Crystal	Space group	experiment	Method	Remark	ω$_{max}$(Γ) [cm-1]
Tl$_{2}$GeO$_{3}$	No. 36	-	r2SCAN+rVV10	without LO-TO splitting	791
Hf(CN2)2	Pbcn	-	r2SCAN	without LO-TO splitting	2312
monoclinic CaWBO5	C2/c	-	r2SCAN+U	has imaginary modes; without LO-TO splitting	969
marcasite-type RuTe$_{2}$	-	RuTe2 (Pa-3): highest zone-centre phonon = 247 cm⁻¹ (single crystal, 80 K, far-infrared reflectance peak)	r2SCAN	without LO-TO splitting	236
nine-layer rhombohedral BaRuO$_{3}$	-	highest zone-centre phonon = 625 cm⁻¹ (9-layer polytype, single crystal, 300 K, Raman scattering)	r2SCAN	has imaginary modes; without LO-TO splitting	640
Sr$_{2}$Cu(HSeO$_{3}$)$_{2}$(SeO$_{3}$)$_{2}$	No. 2	-	r2SCAN	without LO-TO splitting	3390
beta-MnS	F-43m	MnS (rock salt, Fm-3m): highest zone-centre phonon = 185 cm⁻¹ (infrared reflectance)	r2SCAN	without LO-TO splitting	286
Y2SiO5	Pnma	Y2SiO5 (C2/c): highest zone-centre phonon = 970.5 cm⁻¹ (infrared generalized ellipsometry)	r2SCAN	without LO-TO splitting	992
NaFeAs	No. 129	highest zone-centre phonon = 281 cm⁻¹ (single crystal, polarised Raman scattering)	r2SCAN	without LO-TO splitting	257
Ca3BiO6	R-3	-	r2SCAN	without LO-TO splitting	595
monoclinic YCuSnS3	P2_1/m	-	r2SCAN	without LO-TO splitting	303
GaAl$_{4}$P$_{5}$	No. 44	-	r2SCAN	without LO-TO splitting	455
CsCl-type KI	-	KI (Fm-3m): highest zone-centre phonon = 101 cm⁻¹ (film, far-infrared transmission)	r2SCAN+rVV10	without LO-TO splitting	85
AgWAsO6	P-31c	-	r2SCAN	has imaginary modes; without LO-TO splitting	796
SnGeTe$_{2}$	No. 62	-	r2SCAN+rVV10	has imaginary modes; without LO-TO splitting	186
Pb$_{2}$ZrTiO$_{6}$	No. 99	-	r2SCAN	without LO-TO splitting	770
CaMgCrO$_{4}$F	No. 15	-	r2SCAN+U	has imaginary modes; without LO-TO splitting	877
SrV$_{4}$O$_{10}$	No. 8	-	r2SCAN+U	without LO-TO splitting	1024
AgAlO2	P63/mmc	AgAlO2 (3-layer polytype, R-3m): highest zone-centre phonon = 711 cm⁻¹ (powder, Raman)	r2SCAN	without LO-TO splitting	807
AgNO$_{2}$	No. 44	-	r2SCAN+rVV10	without LO-TO splitting	1317
AgRuF$_{6}$	No. 148	-	r2SCAN	without LO-TO splitting	624
CdHPO$_{3}$	No. 148	-	r2SCAN	without LO-TO splitting	2484
InSb$_{4}$F$_{13}$	No. 82	-	r2SCAN	without LO-TO splitting	575
In$_{2}$Te$_{3}$	No. 44	-	r2SCAN+rVV10	without LO-TO splitting	186
TlTbSe2	R-3m	-	r2SCAN+rVV10	without LO-TO splitting	166
Y$_{2}$CS	No. 166	-	r2SCAN	without LO-TO splitting	477
In$_{2}$Cr$_{2}$TiS$_{6}$	No. 12	-	r2SCAN	has imaginary modes; without LO-TO splitting	350
CoBO3	R-3c	-	r2SCAN+U	without LO-TO splitting	1290
Ca$_{3}$Sn$_{2}$O$_{7}$	No. 36	-	r2SCAN	without LO-TO splitting	712
AgBi3O6	P2/m	-	r2SCAN	has imaginary modes; without LO-TO splitting	576
FeI$_{2}$	No. 12	-	r2SCAN+U+rVV10	without LO-TO splitting	184
CuMg2Se3	P63/mcm	-	r2SCAN	has imaginary modes; without LO-TO splitting	260